compound & space group & experiment & method & volume per atom [A^3/atom] \\
\hline
orthorhombic C$_{3}$HO$_{6}$Tb & Pnma & volume 11.16 Å³/atom (296 K, diffraction) & r2SCAN+rVV10 & 10.9 \\
cubic Mg$_{3}$Ni$_{2}$Si & Fd-3m & - & DFT (r2SCAN) & 14.8 \\
orthorhombic InSnF$_{5}$ & Immm & - & DFT (r2SCAN) & 17.9 \\
rhombohedral SrIn$_{2}$P$_{2}$ & R-3m & SrIn2P2 (P63/mmc): volume 25.86 Å³/atom (90 K, diffraction) & r2SCAN+rVV10 & 26.1 \\